Computed values

Ag3Bi2PS6 (P-3m1) by PBE -> length of lattice vector a 3.903 Å, c-axis lattice parameter 19.03 Å, density ρ 6.382 g/cc, average nearest-neighbour interatomic distance 2.732 Å
CsO3Cl (Pnma), +1.2% biaxial strain in the (001) plane by r2SCAN -> distance from cesium to the furthest atom in its first coordination sphere 3.355 Å
NiAs-type CrSe by PBEsol (remark: not the ground state) -> cell volume per atom 17 Å3/atom; vs experimental value: volume = 17.69 Å³/atom (diffraction)
Si4Ge5C (R3m) by GFN1-xTB (tight binding) -> C44 30.72 GPa
N2SSn2 (P63/mmc) by RPBE -> cell volume per atom 16 Å3/atom
CaCdPd5Zn5 (P3m1) by PBEsol -> density ρ 8.251 g/cc, average nearest-neighbour interatomic distance 2.634 Å, length of lattice vector a 5.226 Å, c-axis lattice parameter 8.606 Å, Pd-site bond distance averaged over the first neighbor shell 2.637 Å
lead silicide (Pb3Si5) (Amm2), shear strain of +3.6% between the [001] and [010] directions by PBEsol -> computed band gap Eg 0.0 eV
AlB2InN4 (P3m1) by PET-OMat-S (machine-learned potential) -> C44 70.78 GPa
InScSe2Te (R3m) by PBE+D3(BJ) (remark: doubtful: the gap is so narrow that the bands may be inverted) -> hole effective mass (harmonic mean over directions) 0.348 mₑ
C3Ge2Pb, two-dimensional (2D) nanosheet by RPBE (remark: doubtful) -> WF 3.9 eV
kyanite (Al2O5Si), under uniaxial strain of +3% in the [001] direction, other dimensions fixed by rigid-ion Morse (force field) -> strain energy 8.669 meV atom⁻¹, uniaxial stress (tension positive) 9.684 GPa
Al4P3Sb (Cm), +1.2% shear strain between [010] and [001] by WC -> hole effective mass (harmonic mean over directions) 0.280 mₑ, strain energy 0.446 meV atom⁻¹, tangential stress 0.524 GPa
10H-SZn, +1.2% uniaxial strain parallel to [0001] by PBE -> mean transverse strain ε_trans -0.268 %
O9SeW2 (P4/mmm), at p = 4.5 GPa by PBE -> computed band gap Eg 0.0 eV
hafnium zirconium titanium oxide (HfZr2TiO8) (I-42m), biaxial ε∥ = -3%, (110) plane by r2SCAN -> strain energy 11.57 meV atom⁻¹, avg. in-plane stress (+ = tension) -6.684 GPa
CaCl2H2Rb2 (P4/mmm) by PBE+D3(BJ) -> cell volume per atom 27 Å3/atom
indium vanadium telluride (InVTe3) (P3m1), +2% equibiaxial strain in (0001), other strain components zero by LDA -> computed band gap Eg 0.0 eV
FH6NaO6Te (R3), under uniaxial strain of -2.4% in the [0001] direction, other dimensions fixed by PBE -> average nearest-neighbour interatomic distance 1.202 Å, shortest center-to-vertex distance in the F coordination polyhedron 1.488 Å, distance from fluorine to the furthest atom in its first coordination sphere 1.488 Å
CdSSeZn (Pmm2), +2.25% equibiaxial strain in (100), other strain components zero by r2SCAN -> computed min. direct gap 1.242 eV; vs experimental value: Cd0.5Zn0.5S0.5Se0.5 (wurtzite, P63mc): band gap = 2.45 eV (film, 300 K, optical transmission)
ReTeMo2O12 (I4mm) by PBEsol (remark: doubtful: it includes the strain energy of another functional's geometry) -> formation energy -1.4 eV atom⁻¹
Al3AsPSb (P3m1) by PET-MAD-S 1.6 (machine-learned potential) -> cell volume per atom 24 Å3/atom
Ga5AlAs6 (Cm) by PBEsol (remark: doubtful: the gap is so narrow that the bands may be inverted) -> hole effective mass (harmonic mean over directions) 0.042 mₑ
SSb2Te2 (R3m), biaxial ε∥ = +1.5%, (0001) plane by SevenNet-0+D3(BJ) (machine-learned potential) -> cell volume per atom 29 Å3/atom
Ge3S4Sn (Pm), -1% uniaxial strain parallel to [100] by PBEsol -> length of lattice vector a 3.864 Å, b-axis lattice constant 7.736 Å, c-axis lattice parameter 5.509 Å, density ρ 4.689 g/cc, average nearest-neighbour interatomic distance 2.557 Å, shortest center-to-vertex distance in the Ge coordination polyhedron 2.495 Å
barium lead tin oxide (BaPbSn2O6) (I-42m) by PBE -> effective mass of electrons 0.48 mₑ
intermetallic Co4Cu (Cm) by PBEsol -> net magnetic moment μ 1.3 μB/atom
B2 ZrRu (Pm-3m) by PBE (remark: doubtful: it includes the strain energy of another functional's geometry) -> formation energy -0.6 eV atom⁻¹; vs experimental value: formation enthalpy = -137 kJ/mol (calorimetry)
C2PbSi (R3m) by r2SCAN (remark: doubtful: it includes the strain energy of another functional's geometry) -> formation energy 0.8 eV atom⁻¹
C4N4Nb7Ta (C2), biaxial ε∥ = +0.8%, (001) plane by r2SCAN -> distance from tantalum to the furthest atom in its first coordination sphere 2.242 Å, εzz (z normal to the (001) plane) -0.609 %
cesium copper telluride (Cs4Cu6Te5) (P31m) by PBE -> hole effective mass (harmonic mean over directions) 1.757 mₑ
InAlBi2 (R-3m), +3% uniaxial strain along [0001], other dimensions held by PBE -> near-Fermi-level density of states (DOS, window half-width ≈ 0.2 eV) 0.626 states/eV per atom, average electron speed at the Fermi level 7.924 10⁵ m/s
S3Se2Zn5 (R3m) by HSEsol -> computed band gap Eg 2.5 eV